Computed values

| Compound | Symmetry | System | Theory | Theoretical energy gap [eV] | experimental value |
|---|---|---|---|---|---|
| η-AuSn$_4$ | No. 68 | -2.25% isotropic strain within the (001) plane | GGA-PBEsol | 0.00 | - |
| AgO$_4$Re | No. 88 | +3.6% biaxial strain in (100), no Poisson relaxation | HSE06@PBE | 4.08 | - |
| B$_2$ClLaO$_4$ | No. 2 | at a pressure of 8 GPa | HSE06@PBE | 7.86 | - |
| IrRu | No. 187 | +1% isotropic strain within the (10-10) plane | GGA-PBEsol | 0.00 | - |
| Li3Au | Fm-3m | - | PBE+D4 | 0.00 | - |
| AlCu$_2$GaO$_4$ | No. 164 | - | HSE06 hybrid DFT | 2.72 | CuAl0.5Ga0.5O2 (alloy, R-3m): band gap 2.84 eV (optical absorption) |
| thortveitite (O$_7$Sc$_2$Si$_2$) | No. 12 | -2% isotropic strain within the (001) plane | GGA-PBEsol | 4.26 | - |
| KCrAs2O7 | C2 | - | HSE06 hybrid DFT | 4.34 | - |
| MnCoAs | P4/nmm | +2% biaxial strain in the (001) plane | GGA-PBEsol | 0.00 | - |
| CdHgZn2Te4 | Cm | +3% uniaxial strain along [010] | HSE06@PBE | 0.97 | - |
| NiSn | No. 62 | -2.25% [001] uniaxial strain | GGA-PBEsol | 0.00 | - |
| Na2S | P42/mnm | - | LDA+SOC | 1.79 | - |
| BaO$_6$SrZr$_2$ | No. 123 | - | GGA-PBEsol | 3.13 | - |
| MoW$_7$ | No. 12 | -0.8% [010] uniaxial strain | GGA-PBE | 0.00 | - |
| AsInPd$_5$ | No. 123 | - | PW91 | 0.00 | - |
| Ga3P2Sb | Imm2 | - | r²SCAN0 | 2.22 | Ga3P2Sb (alloy, F-43m): band gap 1.65 eV (film) |
| HfSi$_2$Ta | No. 71 | - | GGA-PBE | 0.00 | - |
| CO$_2$ | No. 180 | - | GGA-PBE | 6.27 | - |
| AsCaIMg | No. 25 | - | HSE06@PBE | 1.79 | - |
| MgO$_3$Zn$_2$ | No. 164 | +3% isotropic strain within the (0001) plane | GGA-PBE | 1.77 | MgO3Zn2 (alloy, P63mc): band gap 3.99 eV (film, optical transmission) |
| Mg$_4$O$_8$PbSi | No. 216 | - | GGA-PBEsol | 1.72 | - |
| SnGeO4 | Pmn21 | +4.5% uniaxial strain along [100] | r²SCANh | 2.27 | - |
| C$_2$SiTi | No. 186 | - | HSEsol | 1.67 | - |
| Mg3SeTe2 | Imm2 | +2.25% biaxial strain in the (010) plane | r2SCAN meta-GGA | 2.72 | - |